crystal; symmetry; case; functional; remark; result; experiment
MnCo5; P4/mmm; (101) surface, 11.9 Å film; TASK; doubtful; net moment 2.11 μB per atom; -
Ruddlesden-Popper Ba2SnO4; I4/mmm; -; LDA; doubtful; hole mass (harmonic mean over directions) 1.703 m_e; -
monoclinic Hf2Ni2Si3; P2_1/m; As_Si (3-fold site), 1 out of 12; r²SCAN; -; substitution energy 0.80 eV; -
CaHfCu4Al2; P-6m2; -; HISS; -; density of states within about 0.4 eV of the Fermi level 0.312 states/eV per atom; -
orthorhombic Si2GeO6; C222; -; LDA; doubtful: it includes the strain energy of another functional's geometry; energy of mixing from SiO2 and GeO2 in the P6222 structure 3.101 meV/atom; -
Co2AlSi; -; (110)-oriented slab, ~8 Å thick, indexed on the ordered crystal's axes; r²SCAN; doubtful: a missing or small moment may come from starting with too little spin, or none; density of states within about 0.2 eV of the Fermi level 0.797 states/eV per atom; -
monoclinic TaSn3SSe7; Pm; freestanding sheet, 2 monolayers; rVV10; -; cleavage energy 0.39 J/m²; -
MgVRu2; P4/mmm; -; r²SCAN+rVV10; -; "density of states within about 0.2 eV of the Fermi level 0.652 states/eV per atom; mean Fermi velocity 3.975 10⁵ m/s"; -
rock-salt NdP; -; (001) surface, film 5.8 angstroms in thickness; HSEsol; -; net moment 1.50 μB per atom; -
cubic Pd7Au; Fm-3m; -; HSE06; -; energy of formation -0.03 eV per atom; -
orthorhombic Co2PtNi3; Amm2; (010) surface, film 6.4 angstroms in thickness; r²SCAN; -; work function 4.49 eV; -
tetragonal MgCu2F8; I422; Zn_Cu, 1 out of 8; mBEEF; -; theoretical gap between filled and empty levels 0.659 eV; -
Al7P6As; Imm2; Si substituting for Al (site 1 of 4), 1 in 14; HSE06; -; "theoretical widest gap near the Fermi level 1.926 eV; theoretical gap between filled and empty levels 0.000 eV"; -
tetragonal Fe4Co3Ni9; P-4m2; -; PBEsol+SOC; -; "density of states within about 0.4 eV of the Fermi level 0.854 states/eV per atom; largest spin moment on one atom 2.850 μB; largest orbital moment on one atom, in size 0.070 μB"; -
hexagonal Ti2CoGa3; P6_3/mmc; (10-10) surface, film 13.0 angstroms in thickness; HSE06; -; "density of states within about 0.2 eV of the Fermi level 0.268 states/eV per atom; spin polarisation near the Fermi level 4.99 %; largest spin moment on one atom 1.640 μB"; -
GaAl4P4As; Cm; (010) surface, 3.9 Å film; WC; doubtful: it includes the strain energy of another functional's geometry; surface energy 0.80 J/m²; -
hexagonal Mg3PdAl3Sn2; P-62m; -; MACE-MPA-0 (machine-learned potential); -; volume 20.5 Å³ per atom; -
MgLaCuAsP; Cm; -; r²SCAN; -; volume 21.4 Å³ per atom; -
tetragonal ScCr2Ga4; I4/mmm; (101) surface, film 7.8 angstroms in thickness; r²SCAN; doubtful: the cells may be in different spin or electronic states, so their differences needn't come from the stated change; surface energy 0.84 J/m²; -
trigonal BeZn2Se2Te; P3m1; Vac_Zn^{0} (next to 4 Se), supercell of 24 atoms; GGA-PBEsol; -; "theoretical widest gap near the Fermi level 1.582 eV; theoretical gap between filled and empty levels 0.000 eV"; -
ZrAu2Al2; P4/nmm; (100) surface, 4.1 Å film; r²SCAN; -; surface energy 1.30 J/m²; -
NaCl-type BaO; -; Zr_Ba, 1 out of 16; WC; doubtful: it includes the strain energy of another functional's geometry; substitution energy -0.38 eV; -
cubic PoO2; Fm-3m; Sb_Po, 1 out of 16; r²SCAN+rVV10; -; "theoretical widest gap near the Fermi level 0.816 eV; theoretical gap between filled and empty levels 0.421 eV"; -
Pb2SSe; Fmmm; (010) surface, 15.0 Å film; GGA-PBEsol; -; theoretical smallest direct gap 0.639 eV; bulk PbS0.5Se0.5 (alloy, Fm-3m): band gap 0.33 eV (300 K)
trigonal TiB2; P-3m1; Zr_Ti, 1 out of 18; SevenNet-0 (machine-learned potential); -; substitution energy 0.61 eV; -
tetragonal Ta2MoPd; P4/mmm; (110) surface, film 11.4 angstroms in thickness; WC; doubtful: it includes the strain energy of another functional's geometry; surface energy 2.40 J/m²; -
rhombohedral Al6C3N2; R-3m; -; r²SCAN0; -; theoretical gap between filled and empty levels 1.309 eV; -
monoclinic TiGaF5; C2/c; Vac_F^{0} (site 3 of 3), 28-atom supercell, elemental reference states; MS-PBEl; doubtful: it includes the strain energy of another functional's geometry; defect formation energy 3.81 eV; -
monoclinic Ni6AuZn5; P2/m; Au_Ni^{0} (next to 2 Au, 4 Ni and 6 Zn), 24-atom supercell, elemental reference states; SevenNet-l3i5 (machine-learned potential); -; defect formation energy 0.44 eV; -
rhombohedral La6IrO12; R-3; Vac_O^{0} (next to 1 Ir), supercell of 38 atoms; GGA-PBEsol; -; "net spin moment of the cell 4 μB; largest spin moment on one atom 1.048 μB"; -
monoclinic Nb2Mo2CN3; P2/m; (110) surface, film 12.7 angstroms in thickness; HSE06; -; theoretical band gap 0.00 eV; -
ferroelectric orthorhombic ZrO2; -; -; SevenNet-0 (machine-learned potential); -; volume 11.8 Å³ per atom; volume 11.28 Å³/atom (diffraction)